Calculated properties

crystal	symmetry	system	expt.	theory	calculated smallest valence-to-conduction band gap at the same k-point [eV]
ScAl₃N₄	R3m	biaxially strained by +0.75% in the (0001) plane	-	GGA-PBEsol	3.168
In2Al2P3Sb	R3m	-	-	evGW@r2SCAN	1.489
InGaAs₂	P3m1	-	Ga0.5In0.5As (alloy, F-43m): band gap 0.81 eV	TASK	0.572
δ-GaSe	P6₃mc	-2% [112̄0] uniaxial strain	GaSe (P63mc): band gap 3.5 eV (film, 1 layer, 77 K, scanning tunnelling spectroscopy)	GW (G0W0@PBEsol)	2.083